RbY₃In₂Se₆ (P1̄)
functional: hybrid DFT (HSE06)
theoretical minimum direct energy gap: 2.14 eV

V₂B₅ (R3̄m)
functional: DFT (r2SCAN)
net magnetic moment μ: 0.00 μB per atom

Rb3BiS3 (P213)
functional: DFT (r2SCAN)
formation enthalpy: -1.13 eV atom⁻¹

monoclinic gallium telluride (C2/m)
functional: DFT (r2SCAN)
average volume per atom: 32.1 Å³/atom
expt.: volume = 29.94 Å³/atom (diffraction)

CdSb₃₂O₄₇ (P1)
functional: r2SCANh
average volume per atom: 17.7 Å³/atom

LiNb₇O₁₂ (P2₁/c)
functional: DFT (r2SCAN)
shear elastic modulus: 60 GPa
Young's modulus: 160 GPa

(131)-oriented barium cuprate surface (Cmcm)
functional: r2SCAN+U
surface energy per unit area: 0.83 J/m²

mercury indium selenide (I4̄2m)
functional: r2SCAN+rVV10
bulk elastic modulus: 36 GPa

Ga₈Ti₈O₂₇S (P1)
functional: hybrid DFT (HSE06)
average volume per atom: 12.2 Å³/atom

Sr₃LaAl₈ (Pmma)
functional: BEEF-vdW
formation enthalpy: -0.30 eV atom⁻¹

(100)-oriented aluminum monotelluride surface (P2₁/c)
functional: r2SCAN+rVV10
surface energy per unit area: 0.10 J/m²

Pb₂MoO₄(SO₄) (I4̄)
functional: G0W0 with spin-orbit coupling
theoretical VBM–CBM gap: 4.76 eV